Calculated properties

crystal, space group, system, theory, remark, result, measured
In3Al2P2As3, Cm, "neutral In-on-Al antisite (next to 3 As and 1 P), 30-atom cell", PBE, -, mean outward shift of the defect site's first shell of neighbours 0.144 Å; largest shift of a host atom 0.149 Å, -
HfWO5, Pm, "N substituting for O (site 3 of 5), under +2% of biaxial strain in the (100) plane (on the ordered crystal's own axes), 10% N", PBE, doubtful, density of states within about 0.4 eV of the Fermi level 0.343 states/eV per atom, -
PdAu, "P4/nmm, #129", -, LDA, -, mean Fermi velocity 3.820 10⁵ m/s, -
L12 Ni₃Mn (111) surface, "Pm-3m, #221", 4.0 Å film, PBEsol, -, mean distance to the nearest neighbour 2.416 Å; distance between the film's outermost nuclei 2.224 Å; shortest distance between two atoms 2.394 Å, -
ZrTiS₂Se₂, "P3m1, #156", "As replacing Se (next to 3 Ti), 12.5% As", PBE+D3(BJ), -, calculated gap between filled and empty levels 0.000 eV, -
Sn₂SiGe₃N₈, "Pm, #6", -, PBEsol, -, electron effective mass 0.23 m_e, -
HfSiO₄ (hafnium silicate), "Cmmm, #65", "(010) facet, 9.8 Å film", revPBE, -, electron affinity 5.54 eV, -
YGa₂ (11-20) surface, "P6/mmm, #191", 12.7 Å film, SevenNet-0 (machine-learned potential), -, surface energy 1.07 J/m2, -
InGaAlN₃ (001) surface, "P2₁, #4", 9.8 Å film, PBEsol, -, mean distance to the nearest neighbour 1.902 Å; distance between the film's outermost nuclei 8.480 Å; shortest distance between two atoms 1.791 Å, -
InGaSSe, "R3m, #160", -, PBE+D4, -, electron effective mass 0.13 m_e, -
AgBiS₂ (silver bismuth sulfide), "R-3m, #166", -, GLLB-SC, -, calculated smallest direct gap 2.053 eV, -
TiTaAl₄, "Amm2, #38", "Si replacing Al (site 4 of 4), 1 in 24", MACE-MPA-0 (machine-learned potential), -, substitution energy 0.02 eV, -
rutile titanium dioxide (101) surface, -, 5.0 Å film, AM05, -, ionization potential 6.78 eV, "TiO2 (P42/mnm): ionisation energy = 7.36 eV (single crystal, (001) face, photoelectron spectroscopy)"
ordered GaTe₀.₅Se₀.₅, "P6₃mc, #186", "nanosheet, 4 layers", PBE+D3(BJ), -, cleavage energy 0.33 J/m2, -
Ga₂AlAs₂Sb (100) surface, "Pmn2₁, #31", 6.2 Å film, PBEsol, -, electron affinity 4.92 eV, -
GeIn₂Te₄, "R-3m, #166", "nanosheet, 2 layers", LDA, -, work function 5.37 eV, -
NbW₃S₂Se₆, "P3m1, #156", "neutral W-site vacancy (site 1 of 3), 36-atom cell", r²SCAN+D3(BJ), -, mean outward shift of the defect site's first shell of neighbours 0.006 Å; largest shift of a host atom 0.053 Å, -
SnGeSe4, I-4, "Ga substituting for Sn, 1 in 5", PBEsol, -, calculated widest gap near the Fermi level 1.313 eV; calculated gap between filled and empty levels 0.000 eV, -
Sn2GeSiO8, Imm2, "Al substituting for Sn (site 1 of 2), 1 in 8", PBEsol, -, substitution energy -1.97 eV, -
ordered Ge₁.₅Si₁.₅N₄, "R-3m, #166", "neutral antisite Ge on the Si sublattice (6-fold site), 28-atom cell", PBE+D3(BJ), -, calculated widest gap near the Fermi level 1.810 eV; calculated gap between filled and empty levels 1.810 eV, -
Hf3C2N, Immm, "(001) surface, 9.7 Å film", PBEsol, -, density of states within about 0.2 eV of the Fermi level 0.410 states/eV per atom, -
AuCrS₂ (11-20) surface, "R-3m, #166", 7.1 Å film, r2SCAN, -, magnetic moment 0.75 μB/atom, -
ordered Sn₀.₇₅Ge₀.₂₅Se, "Pm-3m, #221", -, HSE06, doubtful: it includes the strain energy of another functional's geometry, energy of mixing from SnSe and GeSe in the Fm-3m structure -1.446 meV/atom, -
zincblende gallium phosphide, "F-43m, #216", -, GW (G₀W₀@PBEsol), -, calculated band gap 2.10 eV, band gap = 2.26 eV (approximate)